Simulation summary

monoclinic Ca2LuTaO6 (P21/c, monoclinic) by r2SCANh => calculated smallest direct gap 5.41 eV, calculated band-gap energy (incl. SOC) 5.30 eV, density 6.94 g/cm3, energy relative to competing phases -12 meV/atom
rhombohedral Ti3Ru4Sn4 (R-3m, rhombohedral) by r2SCAN meta-GGA => density 8.17 g/cm3, cohesive energy Ec 5.08 eV atom⁻¹, electronic density of states at the Fermi level N(EF) 0.67 per eV per atom
cubic CaTiF6 (Fm-3m, cubic) by HSE06 hybrid DFT => calculated electronic band gap 7.06 eV
monoclinic NaLiGeS3 (Cc, monoclinic) by r2SCAN+rVV10 => volume 21.1 Å³/atom
monoclinic Bi2MnAlO6 (Pc, monoclinic) by r2SCAN+U+rVV10 (remark: the magnetic order is undecided) => magnetic moment per atom 0.40 Bohr magnetons per atom
trigonal NiAs2O6 (P-31m, trigonal) by r2SCAN linear response, mean field => mean-field T_N from linear-response exchange constants 41 K
tetragonal NpPd2Si2 (I4/mmm, tetragonal) by DFT (PBE) => ΔEf -0.62 eV atom⁻¹
rhombohedral SrMnN2 (R-3m, rhombohedral) by HSE06 hybrid DFT => calculated electronic band gap 1.47 eV
tetragonal La2NiMnO6 (I4/m, tetragonal) by DFT (PBE) => largest atom-resolved magnetic moment 2.55 μ_B, volume magnetization μ0M 0.50 T, energy of the lowest non-ferromagnetic order relative to the ferromagnetic state 20 meV per magnetic atom [experiment: La2NiMnO6 (cation-ordered double perovskite, P21/c): saturation moment per atom 0.45 μB (powder, 5 K, magnetometry); La2NiMnO6 (double perovskite): ordered moment 3 μB (ceramic, for Mn, neutron diffraction)]
LaY2Ge6 (P-4m2) by r2SCAN meta-GGA => volume 22.2 Å³/atom
triclinic LiZnHB2O5 (P1, triclinic) by HSE06 hybrid DFT => ΔEf -2.07 eV atom⁻¹
RbSrCl3 (I4/mcm) by r2SCAN+rVV10 => magnetic moment per atom 0.00 Bohr magnetons per atom
KMgAs (P4/nmm) by DFT (PBE) => density 2.79 g/cm3, cohesive energy Ec 2.47 eV atom⁻¹
orthorhombic ScPt2Al (Pmma, orthorhombic) by r2SCAN meta-GGA => ΔEf -1.20 eV atom⁻¹
AlAsO3 (R-3) by r2SCAN+D4 => ΔEf -2.33 eV atom⁻¹
tetragonal BaP4 (I-4m2, tetragonal) by r2SCAN+rVV10 => volume 26.4 Å³/atom